Computed values

crystal, symmetry, method, atomic volume [A^3/atom], measured
GaTeCl, Pnnm, PET-OMat-S+D3(BJ) (machine-learned potential), 28.5, volume 28.80 Å³/atom (diffraction)
Pt-Ni compound PtNi2, P2/m, GGA-PBEsol, 12.1, -
ferroelectric lithium metatantalate, -, LAK, 10.7, volume 10.56 Å³/atom (diffraction)
tin silicide (SnSi11), C2, GFN1-xTB (tight binding), 22.6, -
yttrium titanium oxide (YTiO3), R3c, SevenNet-l3i5 (machine-learned potential), 12.2, "YTiO3 (Pnma): volume 11.47 Å³/atom (127 K, diffraction)"
Fe-Pd-Pt compound Fe2PdPt5, Fmmm, EAM (force field), 13.9, -
orthorhombic molybdenum hemicarbide, -, GGA-PBEsol, 12.2, -
tantalum niobium phosphide (TaNbP2), Cm, PET-OMat-S (machine-learned potential), 16.0, -
TaZrS4, P2/m, PBE+D3(BJ), 19.9, -
pyrochlore LHO, Fd-3m, r²SCAN, 14.1, -
B1 sodium hydride, -, GGA-PBE, 14.1, volume 14.53 Å³/atom (diffraction)
aluminum indium scandium oxide (AlInSc2O6), Cm, MACE-MPA-0 (machine-learned potential), 12.0, -